Compound & Space group & Case & Method & Remark & Theoretical minimum vertical band gap [eV] & measured \\
\hline
GeO$_2$ (germanium oxide) & No. 15 & (001) biaxial strain, ε = +0.5% & PBEsol+D3(BJ) & - & 3.519 & unstrained GeO2 (rutile, P42/mnm): band gap 4.68 eV (10 K, optical absorption) \\
ZrS2 & - & sheet & PBEsol & - & 1.626 & - \\
Cd$_5$HgZn$_2$Se$_8$ & No. 156 & - & PBE+D3(BJ) & - & 0.311 & - \\
GaAl$_3$O$_6$ & No. 6 & (001) biaxial strain, ε = +0.8% & HSE06@PBE & - & 4.972 & GaAl3O6 (alloy, R-3c): band gap 7.88 eV (film, XPS energy-loss onset) \\
GeSiN$_2$O & No. 4 & (001) biaxial strain, ε = +1.2% & HSE06@PBE & - & 5.222 & - \\
LiNa$_2$CuSe$_2$ & No. 187 & - & r2SCAN & - & 0.750 & - \\
SiGe & C2/m & +1.5% biaxial strain in the (100) plane & PBE0@PBE & - & 1.500 & - \\
Sn$_2$SSe & No. 25 & - & LDA+SOC & doubtful: the gap is so narrow that the bands may be crossed or inverted & 0.060 & - \\
Li8SiO6 & P63cm & - & HSE06@PBE & - & 6.361 & - \\
HfTiS4 & P-3m1 & +1% biaxial strain in the (0001) plane & optB88-vdW & - & 0.434 & - \\
LaYO$_3$ (lanthanum yttriate) & No. 164 & (0001) biaxial strain, ε = +1.2% & RPBE+SOC & - & 3.727 & - \\
Li$_2$Al$_2$SiGe$_3$O$_{12}$ & No. 1 & uniaxial [100] strain of +0.8% & PBE+D3(BJ) & - & 3.731 & - \\
MgZnW$_2$O$_8$ & No. 3 & at 8 GPa & B3LYP & - & 4.743 & - \\
cubic strontium titanium oxide & No. 221 & under uniaxial strain of +2.4% in the [111] direction, other dimensions fixed & PBE+U & - & 2.307 & unstrained SrTiO3 (Pm-3m): smallest direct gap 3.74 eV (photoelectrolysis quantum efficiency) \\
In3GaTe2Se2 & P3m1 & -1.6% biaxial strain in the (0001) plane & revPBE+D3(BJ) & doubtful: the gap is so narrow that the bands may be crossed or inverted & 0.140 & - \\
Cd$_2$Ga$_2$O$_5$ & No. 164 & - & PBE0@PBE & - & 2.788 & - \\